Computed values

When MgSiO3 (R-3) is measured, the highest zone-centre phonon is 802 cm⁻¹ (powder, 293 K, Raman spectroscopy). Calculations on magnesium metasilicate in No. 12 with PET-OMAD-S (machine-learned potential) (remark: without LO-TO splitting) yield a highest zone-center phonon frequency of 1022 cm⁻¹.